Benchmark for CH4N8O4 (Pc)

Volume. Measurements give 10.11 Å³/atom (200 K, diffraction). Calculations give 9.69 Å³/atom with r2SCAN+rVV10.